DFT results

Sr2InVS6 (Pmm2) by HSE06 -> computed bandgap energy 0.60 eV
FeCoPtNi5 (P4/mmm), +2.4% uniaxial strain along [110], other dimensions held by PBE -> computed bandgap energy 0.00 eV
K2RbBiI6 (No. 225) by LDA -> computed bandgap energy 2.62 eV
ordered GeSe0.75S0.25 (No. 6) by rev-vdW-DF2 -> computed bandgap energy 0.80 eV [lab value: GeSe0.75S0.25 (alloy, Pnma): band gap 1.27 eV (nanostructure, diffuse reflectance)]
BaSrHfSnO6 (No. 216), -0.75% uniaxial strain along [110] by HSE06@PBE -> computed bandgap energy 5.97 eV
WMoS4 (P-6m2), -1.2% biaxial strain in the (0001) plane by GW (G₀W₀@LDA) -> computed bandgap energy 1.29 eV [lab value: unstrained WMoS4 (alloy, P63/mmc): band gap 1.4 eV (photoluminescence at ambient conditions)]
InGaZnO4 (R3m) by vdW-DF-cx -> computed bandgap energy 1.18 eV [lab value: InGaZnO4 (R-3m): band gap 3.27 eV (powder, optical gap)]
Ga2AlSb3 (No. 6) by HSE06@PBE -> computed bandgap energy 0.94 eV
MgZnSn2O6 (No. 146) by r²SCAN -> computed bandgap energy 2.87 eV
MgCdZnO3 (No. 1), P1 order with 53% unlike pairs by PBEsol -> computed bandgap energy 0.73 eV
In4N3P (P-43m) by PBEsol -> computed bandgap energy 0.00 eV
HfGe2Si3N8 (C2), -2% biaxial strain in the (001) plane by HSE06@PBE -> computed bandgap energy 3.24 eV
B2NP (No. 156) by AM05 (remark: doubtful: the gap is so narrow that the bands may be crossed or inverted) -> computed bandgap energy 0.07 eV
defect chalcopyrite cadmium gallium selenide, +0.75% biaxial strain in the (110) plane by SCAN -> computed bandgap energy 1.76 eV [lab value: unstrained CdGa2Se4 (I-4): band gap 2.43 eV (single crystal, photoelectric measurements)]
In5Ga3Te8 (C2), +1.6% biaxial strain in the (100) plane, other dimensions held by HSE06@PBE -> computed bandgap energy 0.55 eV
LiCoF4 (No. 14), -2% uniaxial strain along [100] by PBE (remark: not the ground state) -> computed bandgap energy 0.25 eV
LiLaTiO4 (No. 129), -2.25% biaxial strain in the (001) plane by HSE06 -> computed bandgap energy 3.87 eV
InS (P-6m2) by LDA -> computed bandgap energy 0.49 eV [lab value: InS (Pnnm): band gap 1.9 eV (single crystal, 300 K, optical measurements)]
Ge2Si (Imma) by rev-vdW-DF2 -> computed bandgap energy 0.43 eV
ordered Sn0.5Ge0.5O (No. 36) by HSE06@PBE -> computed bandgap energy 2.35 eV
ordered Ga0.5Al0.5N (No. 8) by r2SCAN+D3(BJ) -> computed bandgap energy 3.44 eV
ordered Sc0.25Al0.75N (No. 156), at 16 GPa by GW (G₀W₀@PBE) -> computed bandgap energy 4.44 eV
baddeleyite-type hafnium oxide, +0.75% biaxial strain in the (001) plane by r²SCAN -> computed bandgap energy 4.49 eV [lab value: unstrained HfO2 (P21/c): band gap 5.9 eV]
ThCo2Ge2 (No. 129) by PBEsol -> computed bandgap energy 0.00 eV